DFT results

Cd2SnAs4 in Pnma
functional: HSE06
calculated band gap: 0.70 eV

Cr5SiB2 in I4/mcm
functional: r2SCAN
calculated band gap: 0.00 eV

Gd5N in C2/m
functional: r²SCAN+rVV10
calculated band gap: 0.00 eV

La2BiTe in I41/amd
functional: PBEsol
calculated band gap: 0.00 eV

Pt3In2Bi in Cmcm
functional: HSE06 with spin-orbit coupling
calculated band gap: 0.00 eV

ordered Hg0.2Cd0.8Te in R3m
functional: G0W0 with spin-orbit coupling
calculated band gap: 0.86 eV
measured: Hg0.2Cd0.8Te (alloy, F-43m): band gap = 1.05 eV (300 K, optical transmission)

Nb26Au in Im-3m, no spin
functional: r2SCAN
calculated band gap: 0.00 eV

RuBe7Ge8As16 in P1
functional: HSE06
calculated band gap: 0.54 eV